We ran PET-OMat-S (machine-learned potential) on hexagonal RbYS2 [P6_3/mmc] and found that its cell volume per atom is 27.6 A^3/atom. As measured, RbYS2 (R-3m) has a volume of 26.95 Å³/atom (302 K, diffraction).

We ran DFT (PBEsol) on rhombohedral Ti6WMoC4 [R3m] and found that its cell volume per atom is 12.6 A^3/atom.